Compound & Space group & Case & measured & Method & Result \\
\hline
Ga3AlP2Sb2 & Cmm2 & +4.5% uniaxial strain along [001], other dimensions held & - & B3LYP & computed lowest direct band-gap energy E_dir 0.833 eV; total energy per atom referenced to zero strain 15.76 meV atom⁻¹; tension-positive uniaxial stress 4.306 GPa \\
Sr₂AuP & No. 166 & - & - & HSE06 hybrid DFT & computed lowest direct band-gap energy E_dir 1.010 eV \\
SrCa₂S₃ & No. 164 & - & - & HSE06 hybrid DFT & computed lowest direct band-gap energy E_dir 4.161 eV \\
In₄Al₃P₆As & No. 8 & in the unit cell of In₄Al₃P₆Sb & - & HSE06 hybrid DFT & computed lowest direct band-gap energy E_dir 1.998 eV \\
orthorhombic AgCNS & No. 58 & (001) biaxial strain, ε = -2% & - & HSE06 hybrid DFT & computed lowest direct band-gap energy E_dir 3.475 eV \\
Y₂O₂Te & No. 139 & under biaxial strain of +1.6% in the (110) plane, other dimensions fixed & - & HSE06 hybrid DFT & computed lowest direct band-gap energy E_dir 2.997 eV \\
δ-GaSe & - & - & GaSe (P63mc): band gap = 3.5 eV (film, 1 layer, 77 K, scanning tunnelling spectroscopy) & TASK & computed lowest direct band-gap energy E_dir 2.291 eV \\
MgScNO & No. 123 & - & - & HSE06 hybrid DFT & computed lowest direct band-gap energy E_dir 2.023 eV \\
10H-ZnS & - & (11-20) biaxial strain, ε = +1.5% & unstrained ZnS (sphalerite, F-43m): band gap = 3.6 eV & DFT-LDA & computed lowest direct band-gap energy E_dir 1.754 eV \\
BaCdCO3F2 & P63/m & on the lattice of BaZnCO3F2 & - & HSE06 hybrid DFT & computed lowest direct band-gap energy E_dir 5.709 eV \\
Sc2AlGaN4 & C2/m & - & - & DD-r2SCANH & computed lowest direct band-gap energy E_dir 2.999 eV \\
MgSiF₆ & No. 148 & - & - & HSE06 hybrid DFT & computed lowest direct band-gap energy E_dir 10.13 eV \\
Ac4N2O3 & C2/m & - & - & r2SCAN meta-GGA & computed lowest direct band-gap energy E_dir 2.036 eV \\
Al4PAsSb2 & R3m & +3.6% shear strain between [1-100] and [11-20] & - & r2SCAN+rVV10 & computed lowest direct band-gap energy E_dir 0.749 eV \\
In₄Se₃S & No. 160 & under 1 GPa & - & HLE17 & computed lowest direct band-gap energy E_dir 0.950 eV \\
Cd₄S₃Se & No. 8 & - & - & DFT (PBEsol) & computed lowest direct band-gap energy E_dir 0.866 eV \\